formula & symmetry & case & measured & method & remark & result \\
\hline
Pb$_{6}$SSe$_{5}$ & C2/m & - & - & HSE & - & calculated minimum direct energy gap 0.707 eV \\
magnesium boron nitride & P6$_{3}$/mmc & under uniaxial strain of +1.5% in the [1$\bar{1}$00] direction & - & SCAN0 & - & calculated minimum direct energy gap 3.288 eV \\
CsRbNa$_{2}$S$_{2}$ & P4mm & - & - & PBEsol+D4 & without LO-TO splitting & top zone-centre optical mode 224 1/cm \\
barium metatantalate & P$\bar{3}$1m & biaxially strained by -3% in the (11$\bar{2}$0) plane & unstrained BaTa2O6 (orthorhombic): band gap = 4.1 eV & GGA-PBEsol & - & calculated band-gap energy 4.3 eV \\
SnGe$_{4}$C & I$\bar{4}$m2 & external pressure of 1 GPa & - & WC & - & average DOS within approximately ±0.2 eV of the Fermi level 0.251 states/eV per atom \\
NbRhCo$_{2}$ & P4/mmm & - & - & HSE & - & elastic constant C$_{13}$ 181.2 GPa; elastic constant C$_{33}$ 420.2 GPa; elastic constant C$_{44}$ 193.3 GPa; VRH Poisson's ratio 0.254; polycrystalline longitudinal elastic wave velocity v$_{l}$ 6.815 km s⁻¹; S-wave velocity of the polycrystalline material 3.915 km s⁻¹ \\
Sn$_{2}$WMoS$_{8}$ & P3m1 & - & - & r2SCAN+rVV10 & without LO-TO splitting & top zone-centre optical mode 433 1/cm \\
Ca$_{4}$TeSeF$_{4}$ & Cmmm & - & - & r2SCAN+D3(BJ) & - & low-frequency dielectric constant 15 \\
strontium orthosilicate & I4/mmm & - & - & HISS & - & calculated minimum direct energy gap 7.056 eV \\
Sn4SSe3 & R-3m & -2.4% uniaxial strain along [1-100] & unstrained Sn4SSe3 (alloy, Pnma): band gap = 0.99 eV (77 K) & LC-ωPBE+SOC & doubtful: the cells may be in different spin or electronic states, so their differences needn't come from the stated change & calculated minimum direct energy gap 0.293 eV; strain energy per atom 8.127 meV per atom; longitudinal stress in uniaxial tension (+) or compression (−) -1.518 GPa \\
Na$_{2}$YSbTe$_{4}$ & P2/m & - & - & GGA-PBEsol & - & V/N 31 A^3/atom \\
Cs2LiAlCl6 & Fm-3m & - & - & r²SCAN & without LO-TO splitting & top zone-centre optical mode 329 1/cm \\
Ni$_{6}$SiAs & P4/mmm & using the Ni$_{6}$SiSb cell parameters & - & optB86b-vdW & doubtful: the average over energy may be far from the value at the Fermi level itself, and can even change the other way & average DOS within approximately ±0.2 eV of the Fermi level 0.701 states/eV per atom \\
CuNbO3 & C2/m & +3% biaxial strain in the (100) plane & - & r2SCAN+D3(BJ)-ATM & - & strain energy per atom 6.614 meV per atom; direction-averaged in-plane stress σ$_{ip}$ (positive for tension) 2.613 GPa \\
TiSi$_{4}$C$_{5}$ & I$\bar{4}$ & +3.6% (001) biaxial strain, out-of-plane dimension fixed & - & HSE & - & calculated band-gap energy 2.8 eV \\
beryllium oxide & P4$_{2}$/mnm & - & BeO (hexagonal, P63mc): refractive index = 1.72 (at 589 nm); BeO (wurtzite, P63mc): exciton binding energy = 175 meV & HSE06+BSE & - & lowest direct exciton binding energy 0.754 eV; lowest dipole-allowed exciton energy 8.543 eV; RI at 589 nm (incl. excitons) 1.741 \\
Ir$_{2}$MgGa & Fm$\bar{3}$m & - & - & rSCAN & - & average DOS within approximately ±0.2 eV of the Fermi level 0.245 states/eV per atom; mean carrier speed at the Fermi energy 10.30 10⁵ m/s \\
Cs4GaI5 & I4 & - & - & SCAN & doubtful & m$_{e}$* 0.77 m_0 \\
YZrB4 & P6/mmm & - & - & GGA-PBEsol & doubtful: two programs disagree under PBEsol & c-axis ρ$_{e}$-ph at 300 K 10.72 micro-ohm cm \\
BaSrSeSO$_{8}$ & P3m1 & biaxially strained by +1% in the (10$\bar{1}$0) plane & - & r²SCAN & - & V/N 18 A^3/atom \\
WRh3 & P63/mmc & - & - & SevenNet-0 (machine-learned potential) & without LO-TO splitting & top zone-centre optical mode 210 1/cm \\
KCdSbBrCl$_{5}$ & P1 & - & - & r²SCAN & - & V/N 32 A^3/atom \\
CsAgMgTe$_{2}$ & I$\bar{4}$m2 & - & - & r²SCAN & - & V/N 34 A^3/atom \\
platinum(II) sulfide & P4$_{2}$/mmc & under uniaxial strain of +1% in the [100] direction & - & GFN1-xTB (tight binding) & - & strain energy per atom 0.348 meV per atom; longitudinal stress in uniaxial tension (+) or compression (−) 0.617 GPa \\